First-principles data

LaBiGa2O6 (P4/mmm, No. 123)
functional: PBE
density: 8.104 g/cm³
mean distance to the nearest neighbour: 2.114 Å
lattice constant a: 3.912 Å
lattice constant c: 7.811 Å
mean distance from the Ga site to its 6 nearest neighbours: 1.955 Å

wurtzite AlAs (P63mc, No. 186), under uniaxial strain of -2.4% in the [11-20] direction
functional: PET-MAD-S 1.6 (machine-learned potential)
volume: 22.6 Å³ per atom
expt.: unstrained AlAs (F-43m): volume 22.67 Å³/atom (diffraction)

ordered HgSe0.75S0.25 (P-43m, No. 215)
functional: r2SCAN
density: 7.726 g/cm³
mean distance to the nearest neighbour: 2.622 Å
lattice constant a: 6.129 Å
mean distance from the Hg site to its 4 nearest neighbours: 2.655 Å

Ca2OF2 (Cmmm, No. 65), in the Sr2OF2 lattice
functional: HSE06@PBE
calculated smallest direct gap: 4.794 eV

Nb3MoO6 (R3, No. 146), +1% biaxial strain in (0001), no Poisson relaxation
functional: PBEsol
density of states within about 0.2 eV of the Fermi level: 0.678 states/eV per atom
energy relative to the unstrained cell: 3.182 meV/atom
mean in-plane stress, positive in tension: 4.914 GPa

B11 TiAg (P4/nmm, No. 129), under uniaxial strain of +0.75% in the [100] direction
functional: TPSS
volume: 17.0 Å³ per atom
expt.: unstrained TiAg (P4/mmm): volume 17.17 Å³/atom (diffraction)

SnSi7C8 (P3m1), +3% shear strain between [0001] and [1-100]
functional: HSE06@PBE
calculated smallest direct gap: 3.433 eV

MgNiZn (Imma, No. 74), under uniaxial strain of -2.25% in the [100] direction
functional: SevenNet-l3i5 (machine-learned potential)
energy relative to the unstrained cell: 2.399 meV/atom
uniaxial stress, positive in tension: -2.371 GPa

Cd2MnSeTe2 (Imm2, No. 44), (001)-plane biaxial strain: -2%
functional: PBEsol
lattice constant a: 4.367 Å
lattice constant b: 4.377 Å
lattice constant c: 19.06 Å
density: 5.598 g/cm³
mean distance to the nearest neighbour: 2.661 Å
shortest distance from Mn to its first shell of neighbours: 2.522 Å

YSc4N5 (R-3m), +0.5% uniaxial strain along [0001]
functional: PBEsol
volume: 11.8 Å³ per atom

VNbS4 (Cmmm, No. 65), at a pressure of 2 GPa
functional: rSCAN
density of states within about 0.2 eV of the Fermi level: 0.615 states/eV per atom

CrSb2 (Fdd2)
functional: LDA
net magnetic moment: 0.00 μB per atom
expt.: CrSb2 (I4/mcm): saturation moment per atom 0.4 μB (saturation moment)

Lu4IrAuAg2 (R-3m)
functional: PBE+SOC
density of states within about 0.2 eV of the Fermi level: 0.557 states/eV per atom

ordered Mg0.5Zn0.5O (R-3m, No. 166), (0001)-plane biaxial strain: -3%
functional: rev-vdW-DF2
energy relative to the unstrained cell: 19.88 meV/atom
mean in-plane stress, positive in tension: -11.40 GPa

ZrNbC2 (R-3m, No. 166), under uniaxial strain of -1.5% in the [0001] direction
functional: PET-MAD-S 1.6 (machine-learned potential)
energy relative to the unstrained cell: 3.222 meV/atom
uniaxial stress, positive in tension: -5.601 GPa

austenitic Ni2MnGa, (001)-plane biaxial strain: +0.5%
functional: PBE
net magnetic moment: 1.02 μB per atom
expt.: unstrained Ni2MnGa (Fm-3m): saturation moment per atom 1.04 μB